First-principles data

PET-OMat-S+D3(BJ) (machine-learned potential) run on VLuS4 [No. 141], ε_[110] = -2%, uniaxial finished: atomic volume = 22.5 Å^3/atom
DFT (LDA) run on MnVO4 [Cmmm] finished: atomic volume = 9.1 Å^3/atom
DFT-PBE run on anti-CdI2-type dititanium monoxide, -4.5% (0001) biaxial strain finished: atomic volume = 11.6 Å^3/atom
MEAM (force field) run on fluorite-type platinum dialuminide [No. 225] finished: atomic volume = 17.6 Å^3/atom; vs measured: volume = 17.20 Å³/atom (diffraction)
DFT-r2SCAN run on Ir2MgGe [No. 225] finished: atomic volume = 14.1 Å^3/atom
DFT-PBEsol run on LiTaO3 (lithium metatantalate) [No. 127] finished: atomic volume = 11.3 Å^3/atom; vs measured: LiTaO3 (R3c): volume = 10.56 Å³/atom (diffraction)
DFT-PBE run on NaTl (sodium thallide) [No. 65] finished: atomic volume = 28.8 Å^3/atom; vs measured: NaTl (Fd-3m): volume = 25.97 Å³/atom (diffraction)
PET-OMat-S (machine-learned potential) run on W3Mo5N8 [Cm], +1% biaxial strain in the (001) plane finished: atomic volume = 10.3 Å^3/atom
DFT (LDA) run on alpha-divanadium pentoxide [No. 59] (remark: doubtful: it relaxed to a cell whose proportions differ from the given one's by over 8%) finished: atomic volume = 11.6 Å^3/atom; vs measured: volume = 12.91 Å³/atom (diffraction)
DFT-PBEsol run on ZrGe2 (zirconium digermanide) [No. 70] finished: atomic volume = 17.6 Å^3/atom; vs measured: ZrGe2 (Cmcm): volume = 17.78 Å³/atom (diffraction)
DFT (LDA) run on TiAl (titanium monoaluminide) [No. 166] finished: atomic volume = 15.7 Å^3/atom
MACE-MPA-0 (machine-learned potential) run on LaLuO3 (lanthanum lutetium oxide) [No. 156], +1.5% (0001) biaxial strain finished: atomic volume = 14.9 Å^3/atom
DFT-PBE run on ZnCdMg2S4 [No. 121], -1.2% (001) biaxial strain finished: atomic volume = 22.8 Å^3/atom
PET-OMat-S (machine-learned potential) run on AgCoGdB2 [No. 119] finished: atomic volume = 13.0 Å^3/atom
Stillinger-Weber (force field) run on Cd4S2SeTe [No. 8], ε_[010] = +1.5%, uniaxial finished: atomic volume = 27.9 Å^3/atom
MACE-MPA-0 (machine-learned potential) run on AlSi2O6 [No. 21], -1% (001) biaxial strain finished: atomic volume = 15.2 Å^3/atom